Calculated properties

LaScO3 (P3m1), on the lattice of LaLuO3 | HSEsol | theoretical energy gap 4.93 eV [experiment: unstrained LaScO3 (Pnma): band gap = 6.0 eV (onset of optical conductivity)]
NiClI, free-standing 2D crystal | WC (remark: doubtful: so small a gap may close between the k-points) | theoretical energy gap 0.07 eV
K₆NI₃ (Fm3̄m) | HSE06 | theoretical energy gap 0.63 eV
GaAl₃As₄ (Pm) | TASK | theoretical energy gap 2.11 eV [experiment: Ga0.25Al0.75As (alloy, F-43m): band gap = 2.0 eV (300 K, indirect, Schottky barrier photoresponse)]
brookite (titania), under biaxial strain of +3% in the (100) plane | r2SCAN | theoretical energy gap 2.88 eV [experiment: unstrained TiO2 (brookite, Pbca): band gap = 3.0 eV]
Sn₃PbO₄, free-standing 2D crystal | PBEsol | theoretical energy gap 2.75 eV
zinc-blende cadmium telluride (F4̄3m), uniaxially strained by -2.4% along [110] | revPBE | theoretical energy gap 0.70 eV [experiment: unstrained CdTe (F-43m): band gap = 1.56 eV (0 K)]
Mg3Zn5O8 (P3m1), +4.5% shear strain between [11-20] and [0001] | HSE06@PBE | theoretical energy gap 3.13 eV
KAg2AsO4 (I-42m) | vdW-DF-C09 | theoretical energy gap 0.16 eV
NiCu2Al6 (P-3m1) | r2SCAN | theoretical energy gap 0.00 eV
calcium titanium oxide (Imma) | r2SCAN | theoretical energy gap 2.64 eV [experiment: CaTiO3 (Pnma): band gap = 3.4 eV (single crystal)]
CoNiGeSi (P21), +0.8% biaxial strain in the (001) plane | WC | theoretical energy gap 0.00 eV
copper tungsten sulfide, free-standing 2D crystal | HSE06 | theoretical energy gap 2.57 eV
SnGeO₂ (P4mm) | GW (G0W0@PBEsol) | theoretical energy gap 1.23 eV
D019 Ti3Ga (P63/mmc), +3% shear strain between [11-20] and [0001] | PBEsol | theoretical energy gap 0.00 eV
Ga₂SeS, free-standing 2D crystal | HSE06@PBE | theoretical energy gap 3.17 eV